First-principles data

We ran r2SCAN+U+rVV10 on Mn₂VF₆ (P4₂/mnm, no. 136) and found that its largest altermagnetic splitting is 0.04 eV, its mean altermagnetic splitting is 0.009 eV and its lead of the best altermagnetic order over the best other is 3.9 meV per magnetic atom.

In the lab, Na2Al2O(BO3)2 (P-31c) shows a volume of 11.78 Å³/atom (diffraction). We ran r2SCAN on Na₂Al₂O(BO₃)₂ (P-31c, no. 163) and found that its volume is 11.8 Å³ per atom.

We ran HSE06 on Th₂MgC₂Cl₂ (R-3m, no. 166) and found that its computed band gap is 1.80 eV.

We ran r2SCAN on KRuWO₆ (P4/nmm, no. 129) and found that its volume is 13.4 Å³ per atom.

When FeF₄ (Fdd2, no. 43) is calculated with r2SCAN+U, the volume is 12.0 Å³ per atom.

We ran PBE on TbNiIn2 (Cmcm) (remark: 4f levels left out) and found that its computed band gap is 0.00 eV.

We ran r2SCAN+U on Na₂VCl₄ (Cmmm, no. 65) (remark: the magnetic order is undecided) and found that its magnetic moment is 0.43 μB per atom.

We ran r2SCAN on Y₂Co₃Al (R-3m, no. 166) and found that its volume is 16.8 Å³ per atom.

Experimentally, TaB (orthorhombic, Cmcm) has a density of 14.2 g/cm³ (298 K). When TaB (Fm-3m) is calculated with r2SCAN+rVV10, the density is 13.30 g/cm³, the cohesive energy is 8.05 eV/atom and the states at Fermi level is 0.155 per eV per atom.

When LaNi₂P₂ (I4/mmm, no. 139) is calculated with r2SCAN, the density is 6.59 g/cm³, the energy above competing phases is 14 meV/atom, the cohesive energy is 5.06 eV/atom and the states at Fermi level is 0.61 per eV per atom.

We ran r2SCAN+rVV10 on Ba8Bi4H2O (I4/mmm) and found that its magnetic moment is 0.00 μB per atom.

When BaPb2F6 (P3) is calculated with r2SCAN, the computed band gap is 4.40 eV.